| crystal | space group | case | functional | remark | result | lab value |
|---|---|---|---|---|---|---|
| Ni$_7$Si | P$\bar{6}$m2 | - | r2SCAN meta-GGA | doubtful | G$_{VRH}$ 86.65 GPa; Hill Young's modulus E$_H$ 230.0 GPa; elastic stiffness c11 366.3 GPa; elastic stiffness c12 157.5 GPa; elastic stiffness c13 144.8 GPa; elastic stiffness c33 369.8 GPa | - |
| Sc$_6$PtS$_2$ | P$\bar{6}$2m | - | PET-OMAD-S (machine-learned potential) | - | G$_{VRH}$ 41.71 GPa; Hill Young's modulus E$_H$ 107.3 GPa; elastic stiffness c11 134.2 GPa; elastic stiffness c12 69.25 GPa; elastic stiffness c13 60.43 GPa; elastic stiffness c33 110.6 GPa | - |
| CuAl$_3$P$_2$S$_2$ | P$\bar{4}$m2 | on the lattice of CuAl3P2Se2 | GGA-PBEsol | - | G$_{VRH}$ 38.96 GPa; Hill Young's modulus E$_H$ 96.15 GPa; elastic stiffness c11 124.8 GPa; elastic stiffness c12 17.67 GPa; elastic stiffness c13 40.85 GPa | - |
| Hf$_5$Pt$_4$Au | P4/mmm | - | PET-OMat-S (machine-learned potential) | - | G$_{VRH}$ 27.06 GPa; Hill Young's modulus E$_H$ 77.12 GPa; elastic stiffness c11 198.4 GPa; elastic stiffness c12 157.2 GPa; elastic stiffness c13 159.5 GPa; elastic stiffness c33 192.7 GPa | - |
| ordered In$_{0.75}$Ga$_{0.25}$P | I$\bar{4}$2m | on the lattice of In3GaAs4 | r2SCAN meta-GGA | - | G$_{VRH}$ 35.72 GPa; Hill Young's modulus E$_H$ 83.88 GPa; elastic stiffness c11 77.78 GPa; elastic stiffness c12 25.40 GPa; elastic stiffness c13 25.72 GPa | - |
| ordered In$_{0.8}$Ga$_{0.2}$As | R$\bar{3}$m | - | MACE-MPA-0 (machine-learned potential) | - | G$_{VRH}$ 27.57 GPa; Hill Young's modulus E$_H$ 72.43 GPa; elastic stiffness c11 99.63 GPa; elastic stiffness c12 42.59 GPa; elastic stiffness c13 51.34 GPa; elastic stiffness c33 92.50 GPa | - |
| AgInTe$_2$ | Amm2 | - | MACE-MPA-0 (machine-learned potential) | - | G$_{VRH}$ 7.72 GPa; Hill Young's modulus E$_H$ 21.49 GPa; highest phonon frequency at q = 0 for the cell used in the calculation 169.5 1/cm; E − E(I$\bar{4}$2d ordering) 57.60 meV per atom; Poisson's ratio ν$_H$ in the Hill approximation 0.392; polycrystalline longitudinal sound velocity 2.780 km s⁻¹ | AgInTe2 (diamond-like, I-42d): longitudinal speed of sound = 3.159 km/s (ceramic, ultrasonic resonance interference) |
| VRu3 | Imm2 | - | PET-OMat-S (machine-learned potential) | - | G$_{VRH}$ 124.9 GPa; Hill Young's modulus E$_H$ 325.1 GPa; Poisson's ratio ν$_H$ in the Hill approximation 0.302; polycrystalline longitudinal sound velocity 6.395 km s⁻¹; aggregate shear-wave velocity V$_S$ 3.408 km s⁻¹; Debye characteristic temperature from elastic data 474.0 K | - |
| PtAgCu$_6$ | P4/mmm | - | SevenNet-0 (machine-learned potential) | - | G$_{VRH}$ 42.40 GPa; Hill Young's modulus E$_H$ 115.2 GPa; elastic stiffness c11 173.4 GPa; elastic stiffness c12 113.4 GPa; elastic stiffness c13 120.3 GPa; elastic stiffness c33 163.4 GPa | - |
| MgV$_2$B$_6$ | P6/mmm | - | PET-MAD-S 1.6 (machine-learned potential) | - | G$_{VRH}$ 193.7 GPa; Hill Young's modulus E$_H$ 427.1 GPa; elastic stiffness c11 518.9 GPa; elastic stiffness c12 40.46 GPa; elastic stiffness c13 45.72 GPa; elastic stiffness c33 338.4 GPa | - |
| Mn3Sn2S2 | R-3m | - | SevenNet-l3i5 (machine-learned potential) | - | G$_{VRH}$ 28.16 GPa; Hill Young's modulus E$_H$ 77.16 GPa; elastic stiffness c11 150.7 GPa; elastic stiffness c12 75.50 GPa; elastic stiffness c13 71.90 GPa; elastic stiffness c33 150.2 GPa | - |
| MnCo7 | P-6m2 | - | SevenNet-l3i5 (machine-learned potential) | - | G$_{VRH}$ 80.96 GPa; Hill Young's modulus E$_H$ 194.8 GPa; elastic stiffness c11 227.0 GPa; elastic stiffness c12 73.59 GPa; elastic stiffness c13 18.07 GPa; elastic stiffness c33 310.3 GPa | - |